Experimentally, BeO (alpha, P63mc) has a density of 3.03 g/cm³ (300 K). Experimentally, BeO (hexagonal, P63mc) has a cohesive energy of 6.07 eV per atom (atomization enthalpy at 298 K, thermochemical cycle).
Q: What does r2SCAN give for hexagonal beryllium oxide (space group P63mc, hexagonal)?
A: The ρ_calc is 3.02 g cm⁻³, the energy above the lowest-energy combination of other phases is -2956 meV per atom and the atomization energy per atom is 6.27 eV atom⁻¹.

Q: What does r2SCAN give for tetragonal ScZn4Mg11S16 (space group I4/mmm, tetragonal)?
A: The atomic volume is 17.5 Å³/atom.

Q: What does the study of a defect (r2SCAN+rVV10, against HSE06's band edges, with one trapped carrier's self-interaction removed) give for a substitutional N impurity at the O site in rhombohedral ordered Sn0.75Ge1.25O3 (space group R-3, rhombohedral)?
A: The ΔHf of the defect at EF = E_VBM + Eg/2 in its most favorable growth limit is 1.27 eV.

Task: estimate the HSE06 result for Ta2VO6 (space group I41/amd) (remark: the magnetic order is undecided).
Answer: magnetization M 0.31 μB per atom

Task: estimate the r2SCAN+U result for triclinic Ba4Ni4CrO28P7 (space group P1, triclinic).
Answer: ρ_calc 4.31 g cm⁻³ and energy above the lowest-energy combination of other phases 29 meV per atom

Task: estimate the HSE06 result for Y7H2O7F5 (space group R3).
Answer: calculated Eg (direct) 5.29 eV

Q: What does r2SCAN give for cubic Nb2HfO7 (space group Pa-3, cubic)?
A: The ρ_calc is 4.07 g cm⁻³, the energy above the lowest-energy combination of other phases is 86 meV per atom and the atomization energy per atom is 6.99 eV atom⁻¹.

Q: What does HSE06 give for monoclinic Ac2Si2S7 (space group P21/c, monoclinic)?
A: The calculated Eg (direct) is 3.34 eV.

Task: estimate the r2SCAN+U result for tetragonal WIrCrO6 (space group P42nm, tetragonal).
Answer: magnetization M 0.00 μB per atom

Task: estimate the r2SCAN+rVV10 result for orthorhombic MgLi4SiTe4I2 (space group C222, orthorhombic).
Answer: bulk modulus B0 25 GPa

Task: estimate the r2SCAN result for tetragonal Al3CuLa (space group P4/nmm, tetragonal) (remark: the magnetic order is undecided).
Answer: max. atomic moment 0.15 μ_B, saturation magnetisation μ_0M_s 0.06 T and magnitude of the spin polarization at the Fermi level 32 %

Q: What does HSE06 give for orthorhombic SiP2 (space group Pnma)?
A: The magnetization M is 0.00 μB per atom.

Q: What does HSE06 give for trigonal MoTaTeF15 (space group P-3, trigonal)?
A: The calculated Eg (direct) is 4.28 eV.

Q: What does HSE06 give for monoclinic ordered Ga0.25Al0.75N (space group Pm, monoclinic)?
A: The magnetization M is 0.00 μB per atom.

Q: What does r2SCAN give for Ag7Nb8O24 (space group R3)?
A: The ρ_calc is 6.47 g cm⁻³, the energy above the lowest-energy combination of other phases is 22 meV per atom, the atomization energy per atom is 5.70 eV atom⁻¹ and the Fermi-level density of states is 0.31 per eV per atom.

Q: What does NEVPT2 give for trigonal PdMgTeO6 (space group P321, trigonal)?
A: The Ni²⁺ ³A_2 → ³T_2 transition energy is 1.28 eV, the Ni²⁺ ³A_2 → ³T_1(F) transition energy is 2.14 eV and the Ni²⁺ ³T_1(P) band position is 3.69 eV.

Task: estimate the r2SCAN result for a monoclinic RhNi6Zr2(130) slab (space group C2/m, monoclinic).
Answer: specific surface energy 2.19 J/m²

Q: What does derived from HSE06, and from the study of self-trapping (r2SCAN, with the carrier's self-interaction removed), with any spin-orbit correction give for tetragonal barium cyanamide?
A: The calculated energy gap, corrected for any spin-orbit coupling, minus the depth of the self-trapped hole (STH) state measured from the VBM is 2.96 eV.

Task: estimate the r2SCAN+U result for a neutral Ti-site vacancy in rhombohedral VTiO3 (space group R3c, rhombohedral).
Answer: change in net spin moment caused by a single vacancy 2 μ_B

Q: What does r2SCAN+U give for triclinic V4NbPa3ThSi3O28 (space group P1, triclinic)?
A: The formation energy from the elements is -3.10 eV atom⁻¹.

Q: What does r2SCAN give for Rb4Hf2ZrSn2O12 (space group P-3m1)?
A: The magnetization M is 0.00 μB per atom.

Task: estimate the a search for surface states (r2SCAN+rVV10) result for rock-salt magnesium selenide (space group Fm-3m, cubic).
Answer: calculated portion of the bandgap spanned by surface states 0.03 eV, calculated extent of occupied surface states into the band gap 0.00 eV and calculated in-gap extent of unoccupied surface states below the bulk CBM 0.03 eV

Q: What does r2SCAN give for monoclinic Pd2Ta (space group C2/m, monoclinic)?
A: The ρ_calc is 14.00 g cm⁻³, the energy above the lowest-energy combination of other phases is 11 meV per atom, the atomization energy per atom is 5.83 eV atom⁻¹ and the Fermi-level density of states is 0.57 per eV per atom.

Task: estimate the r2SCAN result for rhombohedral YLi6Sb3 (space group R-3m, rhombohedral).
Answer: formation energy from the elements -0.88 eV atom⁻¹

Q: What does r2SCAN give for Co3PtN (space group Pm-3m)?
A: The max. atomic moment is 1.70 μ_B, the saturation magnetisation μ_0M_s is 1.20 T, the magnitude of the spin polarization at the Fermi level is 84 % and the energy gain of the FM state over the most stable alternative spin configuration is 81 meV per magnetic atom.

Q: What does r2SCAN+rVV10 give for rhombohedral Mg3Ca3Te2O12 (space group R3, rhombohedral)?
A: The magnetization M is 0.00 μB per atom.

Experimentally, CuBS2 (I-42d) has a band gap of 3.61 eV (powder, UV-Vis diffuse reflectance).
Q: What does HSE06 give for orthorhombic CuBS2 (space group Pna21, orthorhombic)?
A: The calculated Eg (direct) is 3.02 eV.

Q: What does r2SCAN give for trigonal Ga4In2O9 (space group P-3c1, trigonal)?
A: The atomic volume is 10.7 Å³/atom.

Q: What does r2SCAN give for rhombohedral CuTmO2 (space group R-3m, rhombohedral) (remark: 4f levels left out)?
A: The calculated VBM–CBM gap is 2.89 eV.

Q: What does HSE06 give for orthorhombic Al2ScLuO6 (space group Pmc21, orthorhombic)?
A: The calculated VBM–CBM gap is 6.39 eV.

Q: What does HSE06 give for orthorhombic BeZnTe2 (space group Pna21, orthorhombic)?
A: The calculated VBM–CBM gap is 2.76 eV.

Task: estimate the r2SCAN result for chalcopyrite CuGaSe2 (space group I-42d).
Answer: lowest antisite pair formation energy 1.01 eV